Computed values

CHGNet 0.3.0 (machine-learned potential) gives orthorhombic dinickel germanide in #62 (-1.5% biaxial strain in the (010) plane) a volume of 11.8 A^3/atom.
HSE06+D3(BJ) predicts that trigonal Mg3Hg2ZnS6 in #156 has a computed smallest valence-to-conduction band gap at the same k-point of 1.971 eV.
PET-OMat-S (machine-learned potential) predicts that trigonal GeSiCSn in #156 (-2.4% uniaxial strain along [11-20]) has a volume of 18.7 A^3/atom.
GGA-PBEsol gives SnSiGe2O8 in P-1 (-0.5% biaxial strain in the (001) plane) a conduction-band effective mass of 0.22 mₑ.
GGA-PBE predicts that trigonal ordered CuIn0.5Ga0.5O2 in #164 has a computed smallest valence-to-conduction band gap at the same k-point of 0.846 eV.
GGA-PBEsol predicts that orthorhombic SnWO5 in #26 has a conduction-band effective mass of 0.37 mₑ.
optB88-vdW gives a sheet of BiI3 an electron affinity of 4.28 eV.
GGA-PBEsol gives rhombohedral ordered GeSe0.4Te0.6 in #166 (at 0.5 GPa) a volume of 23.8 A^3/atom.
rSCAN gives trigonal ordered Sn0.125Si0.375Ge0.5 in #156 (remark: doubtful: it includes the strain energy of another functional's geometry) a formation energy per atom of 0.09 eV/atom.
GGA-PBEsol gives trigonal Al2PBi in #156 an arithmetic mean of the Voigt and Reuss shear moduli of 26.54 GPa, a modulus of elasticity (Hill average) of 68.79 GPa, an elastic stiffness c11 of 91.66 GPa, an elastic stiffness c12 of 40.16 GPa, an elastic stiffness c13 of 31.32 GPa and an elastic stiffness c33 of 118.1 GPa.
GGA-PBEsol gives rhombohedral ordered InAl0.5Ga0.5O3 in #146 a volume of 10.9 A^3/atom.
GGA-PBEsol predicts that tetragonal ordered Zr0.5Ti0.5N in #123 (-1% biaxial strain in the (110) plane) has a lattice parameter a of 3.110 Å, a cell length c of 4.356 Å, a mass density of 6.586 g/cm3, an average nearest-neighbor distance of 2.178 Å, a minimum first-shell coordination distance d_min of Zr of 2.178 Å and a longest Zr–X distance (X = first-shell neighbor) of 2.214 Å.
PW91 predicts that a nanosheet of ordered ZrS0.5Se1.5 has an ionisation energy of 6.44 eV.
PET-MAD-S 1.6 (machine-learned potential) gives tetragonal RbPb2I5 in #140 an elastic stiffness c44 of 7.68 GPa.
PET-MAD-S 1.6 (machine-learned potential) gives monoclinic TaVO5 in #10 a volume of 12.3 A^3/atom. Measurements on TaVO5 (Pnma) find a volume of 16.19 Å³/atom (diffraction).
LDA gives bcc Si in Im-3m a mean density of states in a window of roughly ±0.2 eV centred on E_F of 0.452 states/eV per atom and a mean magnitude of the group velocity on the Fermi surface of 18.06 10⁵ m/s.